BGa2InPSb3 [Cm] by SOGGA → volume 25 Å³ per atom
AgCaSb [P6_3mc] by DFT-PBEsol → volume 24 Å³ per atom [measured: AgCaSb (Pnma): volume 24.75 Å³/atom (diffraction)]
Ga3S2SeTe3Tl3 [P1], pressurized to 2 GPa by rVV10 → volume 27 Å³ per atom
BiI6InRb2 [R3], pressurized to 2 GPa by PET-OMAD-S (machine-learned potential) (remark: doubtful) → volume 40 Å³ per atom
MgCdSeTe [R3m], at 1 GPa by DFT-PBEsol → volume 30 Å³ per atom
Al3As4B3Sb2 [P3m1], (0001)-plane biaxial strain: -1.5% by SevenNet-l3i5+D3(BJ) (machine-learned potential) → volume 19 Å³ per atom
KScTe2 [R-3m] by DFT-r2SCAN → volume 33 Å³ per atom
alpha-tin [Fd-3m], uniaxial strain ∥ [001]: -0.8% by PET-OMat-S (machine-learned potential) → volume 37 Å³ per atom [measured: unstrained Sn (Fd-3m): volume 34.19 Å³/atom (diffraction)]
Al7AsN2P4 [R3m] by DFT-r2SCAN → volume 18 Å³ per atom
CdCu2Se2SiTe2 [C2] by DFT-PBEsol → volume 24 Å³ per atom
AlHPRb [P6_3mc] by DFT-r2SCAN → volume 22 Å³ per atom
Sc3Zr [P4/mmm] by DFT-PBEsol → volume 23 Å³ per atom
Ga2S3TeTl2 [P3m1], pressurized to 2 GPa by rVV10 → volume 27 Å³ per atom
CaCd2PdPt [Cmcm] by PET-MAD-S 1.6 (machine-learned potential) → volume 21 Å³ per atom
Hg2Se2SnTe2 [P2], pressurized to 6 GPa by B1WC → volume 27 Å³ per atom
CdMnTe2 [Pmm2] by DFT-r2SCAN (remark: not the ground state) → volume 34 Å³ per atom